Formula	Space group	System	Functional	Remark	Result	experiment
monoclinic In3AlSi2S2	#5	-	evGW@r²SCAN	-	theoretical minimum vertical band gap 1.797 eV	-
CuAlSe2	P42/m	-	rVV10	-	theoretical minimum vertical band gap 2.665 eV	CuAlSe2 (chalcopyrite, I-42d): band gap 2.67 eV
trigonal silver aluminum selenide (AgAlSe2)	#156	-1.5% uniaxial strain along [1-100]	evGW0@r²SCAN	-	theoretical minimum vertical band gap 2.193 eV	unstrained AgAlSe2 (I-42d): band gap 2.55 eV
quartz-type germanium dioxide	-	-	mBJ	-	theoretical minimum vertical band gap 5.899 eV	band gap 6.6 eV (hexagonal, quartz type)
triclinic LiC2HO2	#2	+3% uniaxial strain along [100]	HISS	-	theoretical minimum vertical band gap 5.302 eV	-
rhombohedral CsBrF2	#166	-	DFT (PBEsol)	-	theoretical minimum vertical band gap 3.205 eV	-
trigonal SnHf2Se6	#164	+1% biaxial strain in the (0001) plane	MGGAC	-	theoretical minimum vertical band gap 1.912 eV	-
monoclinic Al2Se5	#12	-	HSE06+D3(BJ)	doubtful: the k-points may have missed a band edge, or a crossing of bands	theoretical minimum vertical band gap 2.391 eV	-
orthorhombic TaCa3N3	#63	-	hybrid DFT (HSE06)	-	theoretical minimum vertical band gap 1.216 eV	-
orthorhombic Ag2CsF3	#71	-	DFT (r2SCAN)	-	theoretical minimum vertical band gap 1.832 eV	-
Mg3Sb2	P-3m1	+1.5% uniaxial strain along [0001], other dimensions held	TASK	-	theoretical minimum vertical band gap 2.892 eV	-
rhombohedral AlInSc2N4	#160	-	mTASK	-	theoretical minimum vertical band gap 2.679 eV	-
tetragonal LiKS	#129	-	DFT (PBEsol)	-	theoretical minimum vertical band gap 3.210 eV	-
tetragonal HfZnN2	#141	-	HSE12s	-	theoretical minimum vertical band gap 2.906 eV	-
ZnHgO2	R-3m	-	hybrid DFT (HSE06)	-	theoretical minimum vertical band gap 2.475 eV	-
hexagonal LiAgNaSb	#186	+1% biaxial strain in the (0001) plane	PBEsol0	-	theoretical minimum vertical band gap 1.061 eV; E(ε) − E(0) 0.993 meV atom⁻¹; average of the two in-plane principal stresses (tension taken as positive) 0.926 GPa	-